First-principles data

Measurements on LaCoGe3 (I4mm) find a = 4.351, c = 9.872 Å (tetragonal BaNiSn3 type, 300 K, powder X-ray diffraction).
Q: What does B3LYP give for LaCoGe3 in I4mm?
A: The lattice parameter a is 4.402 Å and the cell length c is 9.987 Å.

When Nb3Ge (Pm-3n) is measured, the longitudinal speed of sound is 5.78 km/s (300 K), the transverse speed of sound is 2.9 km/s (300 K) and the Debye temperature is 302 K (calorimetric, low-temperature specific heat).
Task: estimate the rVV10 result for A15 triniobium germanide in #223.
Answer: speed of sound for longitudinal waves 5.47 km/s, shear sound velocity 2.65 km/s and Debye temperature 340 K

In experiments on Zn2SiO4 (R-3), a = 13.96, c = 9.35 Å (S1_3 type).
Q: What does optB88-vdW give for zinc orthosilicate-I?
A: The lattice parameter a is 14.048 Å and the cell length c is 9.372 Å.

Experimentally, PdH (Fm-3m) has a bulk modulus of 147 GPa (X-ray diffraction to 100 GPa).
Q: What does rVV10 give for β-palladium monohydride?
A: The bulk elastic modulus is 166 GPa.

Q: What does PBE0 give for ordered GaSn0.5Ge0.5S3 in #43 (on the r2SCAN+rVV10 structure)?
A: The theoretical electronic band gap is 2.9 eV.

Task: estimate the AM05 result for YbVO4 in I41/amd.
Answer: Yb spin moment 0.81 μ_B

Task: estimate the rVV10 result for B2 YRh in Pm-3m.
Answer: net spin moment 0.0 μB per atom

Q: What does revPBE+D3 give for enargite-type copper(I) tetrathiophosphate?
A: The theoretical electronic band gap is 1.2 eV.

Q: What does HISS give for NaBa2Cu3S5 in #12 (on the r2SCAN structure)?
A: The theoretical direct gap E_g^dir is 2.55 eV.

As measured, CeRhAs (Pnma) has a bulk modulus of 70 GPa (250 K, synchrotron powder XRD in a diamond anvil cell to 2.5 GPa).
Q: What does AM05, Reuss's bound, as under hydrostatic pressure give for CeRhAs in #62?
A: The bulk elastic modulus is 78 GPa.

In the lab, WSi2 (I4/mmm) shows a volume of 13.48 Å³/atom (diffraction).
Q: What does PBE+D3 give for α-tungsten silicide?
A: The volume per atom is 13 Å3/atom.

Q: What does DFT-LDA give for D8m pentavanadium trisilicide?
A: The V spin moment is 0.00 μ_B.

As measured, FeSiO3 (Pbca) has a volume of 10.94 Å³/atom (297 K, diffraction).
Q: What does DFT (PBEsol) give for ferrosilite (iron(II) metasilicate) in #61 (remark: it relaxed far from the starting structure)?
A: The volume per atom is 11 Å3/atom.

Task: estimate the revPBE result for CsCeCdSe3 in #63.
Answer: heat of formation -1.3 eV atom⁻¹

Q: What does r2SCAN meta-GGA give for thallium bismuth ditelluride in #166?
A: The volume per atom is 36 Å3/atom.

Task: estimate the diffusion Monte Carlo result for β-GaS in P63/mmc (on the r2SCAN+rVV10 structure).
Answer: binding energy per atom relative to free atoms 3.78 eV atom⁻¹

In experiments on Ni2TiIn (Fm-3m), a = 6.098 Å (X-ray diffraction).
Q: What does r²SCAN+D4 give for Ni2TiIn in Fm-3m?
A: The lattice parameter a is 6.051 Å.

Experiment gives WC (P-6m2) a = 2.906, c = 2.839 Å (α, hexagonal).
Q: What does rVV10 give for hexagonal tungsten monocarbide in #187?
A: The lattice parameter a is 2.943 Å and the cell length c is 2.868 Å.

Q: What does HSE06 hybrid DFT give for B33 HfPt in Cmcm?
A: The lattice parameter a is 3.310 Å, the lattice constant b is 10.328 Å and the cell length c is 4.315 Å.

Q: What does revPBE+D3 give for NaAsS2 in P21/c?
A: The heat of formation is -0.7 eV atom⁻¹.

In the lab, ScCu (Pm-3m) shows a volume of 17.26 Å³/atom (diffraction).
Q: What does revPBE+D3 give for B2 ScCu in #221?
A: The volume per atom is 16 Å3/atom.

When SnSe2 (P-3m1) is measured, a = 3.811 Å (CdI2 type (C6)).
Task: estimate the AM05 result for 1T-stannic selenide (remark: it relaxed far from the starting structure).
Answer: lattice parameter a 3.812 Å and cell length c 11.443 Å

Experimentally, VSi2 (P6422) has a formation enthalpy of -125.52 kJ/mol (298 K).
Task: estimate the rVV10 result for hexagonal vanadium disilicide.
Answer: heat of formation -0.3 eV atom⁻¹

When LiMgVO4 (Cmcm) is measured, the band gap is 3.43 eV (powder, UV-Vis diffuse reflectance).
Q: What does HSE06+D3 give for LiMgVO4 in #63?
A: The theoretical electronic band gap is 5.2 eV.